First-principles data

Crystal; Symmetry; Case; Method; Remark; Result; expt.
orthorhombic FeMg2; Cmcm; -; DFT-LDA; doubtful: it includes the strain energy of another functional's geometry; formation energy per atom 0.27 eV per atom; -
cubic RuPdSi; F-43m; -; GGA-PBEsol; -; "D(E) averaged from about 0.2 eV below to about 0.2 eV above EF 0.682 states/eV per atom; mean Fermi speed 5.196 10⁵ m/s; shear modulus (VRH average) 68.13 GPa; E_VRH 184.8 GPa; stiffness matrix element C11 389.2 GPa; stiffness matrix element C12 127.3 GPa"; -
tetragonal BaNi2Pb2O7; I4/mmm; -; SevenNet-0 (machine-learned potential); not the ground state; lowest zone-center optical phonon frequency (negative if imaginary) 49.40 cm^-1; -
tetragonal Sc4AuCu3; P4/mmm; -; BEEF-vdW; -; calculated energy band gap 0.00 eV; -
tetragonal MgZn2SSe2; I-4m2; -; PBEsol+D3(BJ); doubtful: it includes the strain energy of another functional's geometry; formation energy per atom -0.85 eV per atom; -
orthorhombic SnGe5C2; Cmm2; -; r2SCAN meta-GGA; -; atomic volume 18.1 Å^3/atom; -
LiAuC2; P-6m2; -; r2SCAN meta-GGA; -; atomic volume 16.1 Å^3/atom; -
trigonal HfReS2Te2; P3m1; -; r²SCAN+rVV10; -; formation energy per atom -0.62 eV per atom; -
tetragonal Tl2SnTe; I-42d; constrained to the In2SnTe lattice; SevenNet-0 (machine-learned potential); without LO-TO splitting; highest phonon wavenumber at q = 0 (without LO–TO splitting) 144 cm^-1; -
trigonal Sn2TiS2Se4; P-3m1; (0001) biaxial strain, ε∥ = +3%, ε⊥ = 0; DFT-LDA; doubtful: the gap is so narrow that the bands may be crossed or inverted; calculated lowest direct band-gap energy E_dir 0.230 eV; -
orthorhombic K2Li2ZrTe4; C222; -; GGA-PBEsol; -; atomic volume 33.1 Å^3/atom; -
tetragonal TaAu; P4/mmm; -; HSE06 hybrid DFT; -; formation energy per atom -0.02 eV per atom; -
tetragonal Y2Zr2GeSi; P4mm; -; GGA-PBEsol; -; "stiffness matrix element C33 184.7 GPa; stiffness matrix element C44 49.56 GPa; direction-averaged Drude plasma frequency 3.122 eV; bare c-axis plasma frequency ωp,c 2.359 eV; ρ × λ (directional average) 16.84 10⁻¹⁶ Ω m²; basal-plane resistivity scaling figure of merit (ρ0λ) 13.98 10⁻¹⁶ Ω m²"; -
tetragonal Ti2InGa; P4/mmm; constrained to the Ti2InAl lattice; GGA-PBEsol; -; "D(E) averaged from about 0.2 eV below to about 0.2 eV above EF 0.741 states/eV per atom; mean Fermi speed 3.359 10⁵ m/s; direction-averaged Drude plasma frequency 4.097 eV; Drude plasma frequency for light polarized in the basal plane 4.726 eV; bare c-axis plasma frequency ωp,c 2.387 eV; ρ × λ (directional average) 11.56 10⁻¹⁶ Ω m²"; -
hexagonal HfAuZn; P-6m2; -; PET-OMat-S (machine-learned potential); -; lowest zone-center optical phonon frequency (negative if imaginary) 72.96 cm^-1; -
tetragonal Ga2Se2Te; I4_1md; -4.5% equibiaxial strain in (110); r2SCAN meta-GGA; without LO-TO splitting; highest phonon wavenumber at q = 0 (without LO–TO splitting) 292 cm^-1; -
triclinic MgZn2In2Se6; P1; -; PET-OMat-S+D3(BJ) (machine-learned potential); -; formation energy per atom -0.68 eV per atom; -
tetragonal YTaGa; P4/nmm; -; SevenNet-l3i5 (machine-learned potential); -; atomic volume 21.6 Å^3/atom; -
trigonal Mo2CrS2Se4; P3m1; -1% equibiaxial strain in (0001); HSEsol; "not the ground state; doubtful: the gap is so narrow that the bands may be crossed or inverted"; calculated energy band gap 0.02 eV; -
YSc5Al4; P4/mmm; -; GGA-PBEsol; -; ρ(300 K) 94.3 micro-ohm cm; -
rhombohedral LiNi; R-3m; -; HSE06 hybrid DFT; doubtful; D(E) averaged from about 0.2 eV below to about 0.2 eV above EF 0.297 states/eV per atom; -
orthorhombic Y2MnCo2; Immm; -; GGA-PBEsol; -; atomic volume 17.1 Å^3/atom; -
orthorhombic TaNb2; Cmcm; -; GGA-PBEsol; -; atomic volume 17.6 Å^3/atom; -
cubic MgCd7C4; P-43m; -; DFT-LDA; -; D(E) averaged from about 0.4 eV below to about 0.4 eV above EF 0.115 states/eV per atom; -
trigonal GeSi7; P3m1; -0.5% equibiaxial strain in (10-10); r²SCANh; -; calculated lowest direct band-gap energy E_dir 1.623 eV; -
orthorhombic TaPt2; Cmcm; +1.5% uniaxial strain parallel to [100]; optB88-vdW; -; atomic volume 16.5 Å^3/atom; unstrained TaPt2 (Cmcm): volume = 15.90 Å³/atom (diffraction)
rhombohedral Li3SbS3Te; R3m; -; DSH; -; calculated lowest direct band-gap energy E_dir 3.856 eV; -
trigonal SrAg2Te2; P-3m1; -; r2SCAN meta-GGA; -; formation energy per atom -0.87 eV per atom; -
Hf2Nb2CN3; Pmm2; -; GGA-PBEsol; without LO-TO splitting; highest phonon wavenumber at q = 0 (without LO–TO splitting) 637 cm^-1; -
MnFe2Al3; Cmmm; -; r2SCAN meta-GGA; -; "a 3.776 Å; b-axis length 11.42 Å; unit cell dimension c 3.655 Å; density ρ 5.216 g cm⁻³; average nearest-neighbor distance 2.620 Å"; -
cubic BaSi2; -; (111) biaxial strain, ε∥ = +2%, ε⊥ = 0; HSE06 hybrid DFT; -; lowest zone-center optical phonon frequency (negative if imaginary) 51.97 cm^-1; -
beta-BaHfP2O8; -; -; MACE-MPA-0 (machine-learned potential); -; atomic volume 15.7 Å^3/atom; -